Calculated properties

w-BN (space group P63mc) | DFT (PBE) | volume 6 Å³/atom [expt.: BN (F-43m): volume = 5.91 Å³/atom (diffraction)]
orthorhombic InBPAs (space group Pmm2) | PET-OMAD-S (machine-learned potential) (remark: without LO-TO splitting) | highest zone-center phonon 632 cm-1